Calculated properties

According to GGA-PBEsol, Th2Al2C3 (space group Pnnm) has a formation energy of -0.35 eV/atom.

At the r2SCAN, from the optical spectrum level, ScTi2Sn (space group Cmcm) shows a plasma energy of the free electrons of 1.76 eV.

According to r2SCAN+rVV10, the (103) face of MgGa2PbAs4 (space group I-42m) has an ionization potential of 4.96 eV.

At the phonons at Γ and the response to a field (r2SCAN) level, Sr4PdO6 (space group R-3c) shows a static permittivity, as AMSET was given it of 14.6 and a polar phonon's effective energy of 46 meV.

According to r2SCAN with independent particles and G0W0's gap, where absorption reaches 1 per μm, Mg3NiO4 (space group Pm-3m) (gap: G0W0, wavelength: 248, thickness: 500) has a photon energy at which absorption reaches 1 per μm of 4.79 eV.

At the r2SCAN+rVV10 level, MgCd3S4 (space group Pmn21) shows a volume of 24.4 Å³/atom.

According to r2SCAN+rVV10, Y4AuTe3 (space group R-3m) (temperature: 300) (remark: without scattering by electrons; metallic, and in good metals electrons carry most of the heat; the lattice part leaves out scattering by electrons, so may be too high) has a lattice thermal conductivity in its best direction at 300 K by the Boltzmann equation in r2SCAN of 4.72 W/(m K), a mean lattice thermal conductivity with one isotope of each element at 300 K by the Boltzmann equation in r2SCAN of 4.36 W/(m K), a lattice thermal conductivity along a at 300 K by the Boltzmann equation in r2SCAN of 4.15 W/(m K), a lattice thermal conductivity along b at 300 K by the Boltzmann equation in r2SCAN of 4.15 W/(m K) and a lattice thermal conductivity along c at 300 K by the Boltzmann equation in r2SCAN of 4.72 W/(m K).

At the strained cells' stresses (r2SCAN+U) level, pseudobrookite-type MgTi2O5 shows a longitudinal modulus, as AMSET was given it of 283 GPa.

At the r²SCAN level, Zr8C3N2 (space group C2/m) shows a mean ε2 of the transitions between bands from 800 to 2500 nm of 28.3, a mean absorption of a small sphere in water from 700 to 1350 nm of 5.59 μm² per μm³ and a mean absorption of a small sphere in water from 400 to 700 nm of 18.0 μm² per μm³.

At the HSE06 level, Cs3NaS2 (space group Ibam) shows a computed band gap of 3.08 eV.

According to r²SCAN, the (511) face of CaBi4O9 (space group Cmc21) has a surface energy of 0.85 J/m2.

At the r2SCAN+rVV10, from the Fermi surface level, Sr4LaTe5 (space group I4/mmm) shows a mean plasma frequency of 2.04 eV.

According to HSE06, BaAlSi5O2N7 (space group P1) (remark: without LO-TO splitting) has a highest zone-center phonon of 1140 cm-1.

According to r²SCAN, L12 ScRh3 has a volume of 14.8 Å³/atom. Experiment gives it a volume of 14.81 Å³/atom (diffraction).

At the r²SCAN level, the (321) face of Y12Ni6In (space group Im-3) shows a work function of 3.27 eV.

According to BSE on r2SCAN, K4Na2TeO6 (space group P21/c) has a linear dichroism of the O K edge of 4.88 Mb and a depth of the O K edge's first peak under the conduction band by the Bethe-Salpeter equation of 1.9 eV.

According to HSE06, HgVO3 (space group P-1) has a computed band gap of 2.74 eV.

According to HSE06, BiCuO2 (space group P21/m) has a least vertical distance from the electrons' band to the next, near its edge, in HSE06, up to 5 eV of 1.44 eV and a mean electron mass within the layers in HSE06 of 0.61 mₑ.

At the r2SCAN+rVV10 level, CuInSiS4 (space group I-4) shows a shear modulus of 24 GPa and a Young's modulus of 61 GPa.

According to Meep, on r2SCAN, TiAl2Si (space group I4/mmm) has a contrast of the mask's dense lines of 90.4 % and a mask's difference in best focus between two pitches of 13.3 nm.

At the r²SCAN level, Ni3RhGa4 (space group R3) shows a root-mean-square Fermi velocity of 3.74 10⁵ m/s, a plasma frequency along a of 3.91 eV, a plasma frequency along b of 3.91 eV and a plasma frequency along c of 4.32 eV.

According to r2SCAN+rVV10, Ta2Al4C5 (space group R-3m) has a formation energy of -0.36 eV/atom.

According to r²SCAN, YIr3B2 (space group P6/mmm) has a formation energy of -0.76 eV/atom.

At the r²SCAN level, the (210) face of In4GeS4 (space group Pa-3) shows a surface energy of 0.62 J/m2.

At the r²SCAN level, marcasite LiO2 (space group Pnnm) shows a volume of 8.9 Å³/atom. In experiments on it, the volume is 9.61 Å³/atom (diffraction).

At the r²SCAN level, pyrochlore La2Zr2O7 shows a computed band gap of 4.55 eV.

According to strained cells' levels (r2SCAN, without spin-orbit coupling), Ag2CdSiSe4 (space group I-42m) has a holes' deformation potential of 2.2 eV.

At the r2SCAN+rVV10 level, BaPd2In2 (space group P4/nmm) shows a highest vibration at Γ, without the longitudinal shift of 166 cm⁻¹ and a lowest optical vibration of -19 cm⁻¹.

At the r2SCAN with the gap of HSE06, with independent particles level, BaSrMgWO6 (space group F-43m) shows a film's extinction coefficient k at 193 nm of 1.20 and a film's refractive index n at 193 nm of 1.75.

According to anisotropic Eliashberg theory in r2SCAN, Sc3ZrN3 (space group C2/m) (spin-orbit: if heavy) has a superconducting temperature by anisotropic Eliashberg theory in r2SCAN, with any correction for spin-orbit coupling of 0.3 K.

According to GGA-PBEsol, Hf2CSb (space group P63/mmc) has a volume of 16.9 Å³/atom.

According to r²SCAN, TiNb3C4 (space group R-3m) has a density of 7.08 g/cm³, an energy above competing phases of 10 meV/atom, a cohesive energy of 7.54 eV/atom and a states at Fermi level of 0.34 per eV per atom.